DFT results

- Li3SbAs2Cl2 in Fmm2, at 3 GPa: SCAN (remark: doubtful) DOS near E$_F$ (about ±0.2 eV) 0.130 states/eV per atom
- Cd$_3$Sn$_3$SSe$_5$ in P3m1, #156: HSEsol computed E$_{gap}$ 0.86 eV
- SrSc$_2$NbO$_6$ in R32, #155, P = 6 GPa: r2SCAN+SOC total density of states (TDOS) at E$_F$ 0.599 states/eV per atom
- monoclinic HfO2 in P21/c, +1% biaxial strain in the (001) plane: PET-OMat-S (machine-learned potential) cell volume per atom 11.8 Å^3/atom [expt.: unstrained HfO2 (P21/c): volume = 11.53 Å³/atom (diffraction)]
- YSc4N5 in R-3m, -3% biaxial strain in the (0001) plane: DFT-PBEsol computed E$_{gap}$ 0.00 eV
- La$_2$MnSiO$_6$ in P4/mmm, #123: DFT-PBE net magnetization 0.33 μB per atom
- Co$_2$BiNO$_6$ in Cmcm, #63: PBE+U net magnetization 0.00 μB per atom
- CuInTe$_2$, two-dimensional crystal: HSEsol electron affinity (EA) 3.85 eV
- AsF$_5$ in I4/m, #87: r2SCAN+D3(BJ) computed lowest direct bandgap 4.469 eV
- Tl$_2$NiZrTe$_4$ in I-42m, #121: DFT-PBEsol DOS near E$_F$ (about ±0.2 eV) 0.893 states/eV per atom, DOS spin polarization near E$_F$ -16.78 %, largest atomic spin magnetic moment 0.555 μ_B
- Pb$_2$HfTiO$_6$ in P4mm, #99, uniaxially strained by +1% along [001], zero transverse strain: DFT-PBEsol ⟨d$_{NN}$⟩ 2.044 Å, min. Hf–1NN distance 1.988 Å, maximum first-shell bond length around hafnium 2.242 Å
- ordered MoS$_{0.5}$Se$_{1.5}$, two-dimensional crystal, +1.5% in-plane biaxial strain: GFN1-xTB (tight binding) lowest ω$_{opt}$(Γ) (< 0 if imaginary) 89.48 cm^-1